C6H5ClN2 [P-1], at 2 GPa / r2SCAN+D3(BJ) / lowest optical phonon frequency at Γ (imaginary shown as negative) 47.66 cm-1
MgCdZn4S6 [P3m1] / WC / electron band mass 0.18 mₑ
Al3SiCP2N [Pm], Pm order with 62% unlike pairs / HSE06 / volume 14.6 Å³ per atom
RbYIn2Br6 [R3], -0.8% biaxial strain in the (10-10) plane / r2SCAN / calculated E_g (direct) 3.703 eV
calcium tungstate (CaWO4) [P2/c] / r2SCAN / volume 12.9 Å³ per atom; vs experiment: CaWO4 (I41/a): volume = 13.03 Å³/atom (diffraction)
Hf4InC2Sb [P-6m2], at 5 GPa / HSE06 / calculated bandgap energy 0.00 eV
Hf4ZnGaN2 [P-6m2] / PBEsol / formation energy -1.17 eV/atom
Ca2MgNi4Al3 [P-4m2] / r2SCAN / cell parameter a 4.225 angstrom / c-axis lattice parameter 9.640 angstrom / crystal density 4.054 g/cm3 / mean nearest-neighbor separation 2.551 angstrom / distance from nickel to the closest atom in its first coordination shell 2.377 angstrom / maximum distance from Ni to its first-shell neighbors 2.500 angstrom
NaBaVF6 [P312], +0.5% biaxial strain in the (0001) plane / SevenNet-l3i5 (machine-learned potential) / volume 17.3 Å³ per atom
CoInNi4 [Pm] / PET-OMat-S (machine-learned potential) / G_Hill 55.33 GPa / VRH Young's modulus 148.7 GPa / ν_H 0.344 / isotropic aggregate V_P 5.058 km/s / speed of sound (shear waves, polycrystal) 2.465 km/s / Debye temperature from elastic constants 356.1 K
NaLiGeTeO6 [R3], on the lattice of NaLiTiTeO6 / WC / calculated bandgap energy 2.97 eV
Rh4Zn3P [I4/mmm] / r2SCAN / formation energy -0.52 eV/atom
CrRh2Te4 [C2/m], -1% biaxial strain in the (100) plane / PBEsol / DOS within ~0.2 eV of E_F 0.676 states/eV per atom / spin polarization ratio near the Fermi energy -2.87 % / maximum local spin moment 2.724 μB / ΔE vs. the undeformed cell 1.753 meV atom⁻¹ / mean in-plane normal stress in the tension-positive convention -1.181 GPa
NaGdO2 [R-3m] / PBEsol+SOC / magnetization M 1.74 μB per atom
MoCr5 [Cmmm] / LDA / formation energy 0.07 eV/atom
Sr2Cu2Al [R-3m], -1.2% biaxial strain in the (0001) plane / HSEsol / DOS within ~0.2 eV of E_F 0.500 states/eV per atom
L21 TiCu2Al, -2.4% biaxial strain in the (111) plane / PBEsol / volume 12.8 Å³ per atom; vs experiment: unstrained TiCu2Al (Fm-3m): volume = 13.66 Å³/atom (diffraction)
CsCu2P [I4_1/amd] / HSE06 (remark: doubtful) / hole effective mass (harmonic mean over directions) 0.884 mₑ
ordered Ge0.75Si0.25C [P-6m2], +2% uniaxial strain along [11-20] / HLE16 / hole effective mass (harmonic mean over directions) 0.956 mₑ
Ba2AuAg3Ge4 [P-4m2], on the lattice of Ba2AuAg3Sn4 / r2SCAN / mean nearest-neighbor separation 2.941 angstrom / Ge-site bond distance averaged over the first neighbor shell 2.786 angstrom
CuAl2PTe2 [I-4m2] / HSE06 / volume 25.0 Å³ per atom
Fe9Al2Si [P-3m1] / PBEsol / single-crystal elastic constant C13 95.38 GPa / single-crystal elastic constant C33 379.7 GPa / single-crystal elastic constant C44 58.37 GPa / maximum local spin moment 2.273 μB / ν_H 0.347 / isotropic aggregate V_P 6.245 km/s
Y4N3 [R-3m], at 8 GPa / r2SCAN / relative volume variation -5.950 %
Fe4IrAl5 [P4/mmm], -0.8% biaxial strain in the (001) plane / PBEsol / volume 11.8 Å³ per atom
ScGaNb2O8 [P-1] / r2SCAN (remark: doubtful) / hole effective mass (harmonic mean over directions) 2.976 mₑ
ordered In0.25Al0.75P0.5Sb0.5 [Cmm2] / HSE06 / calculated bandgap energy 1.10 eV
Sc4RhPt2Ga [R-3m] / PBEsol / volume 17.3 Å³ per atom
ordered Hf0.5Zr1.5NiGeSi [Cm], -3% biaxial strain in the (010) plane / PBEsol / ΔE vs. the undeformed cell 24.51 meV atom⁻¹ / mean in-plane normal stress in the tension-positive convention -8.687 GPa
Sc5Zn4Al [P4/mmm] / HSE06 (remark: without LO-TO splitting) / top zone-centre optical mode 282 cm-1
cubic potassium zinc fluoride, +2.4% biaxial strain in the (110) plane / WC / ΔE vs. the undeformed cell 5.257 meV atom⁻¹ / mean in-plane normal stress in the tension-positive convention 2.965 GPa
ordered MgGeTe0.75S0.25Se [P1] / PBEsol / formation energy -0.59 eV/atom
Fe5Sn2Si [Cmmm], -1.5% uniaxial strain along [010] / PBEsol (remark: not the ground state) / maximum distance from Sn to its first-shell neighbors 3.008 angstrom / average Poisson strain 0.639 %